## rock-salt chromium(III) nitride in #225
DFT (PBEsol) results
remark: not the ground state
compression modulus: 202 GPa
experiment: bulk modulus = 257 GPa (powder, 300 K, synchrotron X-ray diffraction in a large-volume press)

## titanium vanadium oxide TiVO4 in #119, +1% biaxial strain in the (110) plane
DFT (PBE) results
density of states N(E) averaged over approximately EF ± 0.2 eV: 0.510 states/eV per atom
spin polarization near the Fermi level: 96.07 %
maximum spin magnetic moment on a single atom: 1.090 Bohr magnetons

## tetragonal perovskite potassium metaniobate
DFT (PBE) results
computed VBM–CBM gap: 1.6 eV

## sodium magnesium arsenide NaMgAs in #129
DFT (PBE) results
volume per atom: 23 Å3/atom
experiment: volume = 23.26 Å³/atom (diffraction)

## LaSO in #64
r2SCAN meta-GGA results
lattice parameter along the a axis: 13.25 Å
unit-cell parameter b: 5.944 Å
c: 5.939 Å
ρ_calc: 5.309 g/cm3
average nearest-neighbor distance ⟨dNN⟩: 2.289 Å
shortest La nearest-neighbour distance: 2.387 Å
experiment: a = 13.215, b = 5.943, c = 5.938 Å (diffraction, on the paper's own axes)

## ordered Hf0.5Ti0.5N in #12
PW91 results
density of states N(E) averaged over approximately EF ± 0.2 eV: 0.403 states/eV per atom

## cubic BaTiO3 in Pm-3m
DFT (PBEsol) results
volume per atom: 13 Å3/atom
experiment: volume = 13.14 Å³/atom (298 K, diffraction)

## MgZn2-type HfAl2, +3% biaxial strain in the (0001) plane, other dimensions held
r2SCAN meta-GGA results
remark: doubtful
E_strain: 28.86 meV atom⁻¹

## HfSeTe, sheet, +1.5% biaxial strain in its plane
HSE06 hybrid DFT results
computed VBM–CBM gap: 0.4 eV

## rock-salt titanium(III) nitride
DFT (PBEsol) results
lattice parameter along the a axis: 4.204 Å
ρ_calc: 5.531 g/cm3
average nearest-neighbor distance ⟨dNN⟩: 2.102 Å
shortest N nearest-neighbour distance: 2.102 Å
first-shell N bond distance (max.): 2.102 Å
experiment: a = 4.241 Å (powder), density = 5.4 g/cm³ (face-centred cubic, 298 K)

## intermetallic TaMo5 in #65, -1% biaxial strain in the (001) plane
DFT (PBE) results
E_strain: 5.341 meV atom⁻¹
direction-averaged in-plane stress σip (positive for tension): -5.128 GPa

## hafnium zirconium titanium nitride HfZr4TiN6 in #8
r2SCAN meta-GGA results
volume per atom: 12 Å3/atom